WC run on GaInN2 in P3m1, trigonal (remark: doubtful: the gap is so narrow that the bands may be inverted) finished: mean electron effective mass = 0.04 electron masses
PBEsol run on PtPdSbP in P3m1, trigonal finished: volume = 18 Å³ per atom
TPSS run on rock salt HfN in Fm-3m, cubic finished: volume = 12 Å³ per atom [experiment: volume = 11.53 Å³/atom (diffraction)]
HSE06@PBE run on Zn2CdO3 in R3, rhombohedral, at 5 GPa finished: computed smallest direct gap = 1.816 eV
PBE run on Sn3TiO8 in Immm, orthorhombic finished: volume = 12 Å³ per atom
PBEsol run on Ba2ZrS4 in I4/mmm, -1% biaxial strain in the (001) plane finished: computed band gap = 0.5 eV
MACE-MPA-0 (machine-learned potential) run on Hf2SrCaO6 in P4/mmm, tetragonal finished: shear modulus (Hill average) = 89.06 GPa, Young's modulus (Hill average) = 226.9 GPa, elastic constant C11 = 339.9 GPa, elastic constant C12 = 81.91 GPa, elastic constant C13 = 80.09 GPa, elastic constant C33 = 341.8 GPa
r2SCAN run on SnSi2C3 in P63mc, hexagonal finished: bulk modulus = 188 GPa
PBEsol run on Mo6W in R-3, rhombohedral finished: lattice constant a = 11.73 Å, lattice constant c = 2.716 Å, density = 11.69 g/cm³, mean distance to the nearest neighbour = 2.714 Å, shortest distance from Mo to its first shell of neighbours = 2.713 Å, longest distance from Mo to its first shell of neighbours = 2.718 Å
PBE run on LaYPt4Sn4 in P4mm finished: volume = 23 Å³ per atom
HSEsol run on Zr2SSe3 in P3m1 finished: computed smallest direct gap = 1.576 eV
r2SCAN run on Ruddlesden-Popper HfSr2O4 finished: density = 6.535 g/cm³, mean distance to the nearest neighbour = 2.160 Å, lattice constant a = 4.078 Å, lattice constant c = 12.76 Å, mean distance from the Hf site to its 6 nearest neighbours = 2.055 Å
SevenNet-l3i5+D3(BJ) (machine-learned potential) run on CaBaOS in R3m, rhombohedral finished: formation energy = -2.4 eV per atom
PBE run on CeLaTa2Se2 in P4mm, on the lattice of CeLaTa2Te2 finished: computed band gap = 0.0 eV
AM05 run on FeCoB in Ima2, orthorhombic finished: net magnetic moment = 1.0 μB per atom
LDA run on CuTi in P-6m2, hexagonal finished: formation energy = 0.1 eV per atom [experiment: CuTi (P4/nmm): formation enthalpy = -0.1153 eV/atom (calorimetry)]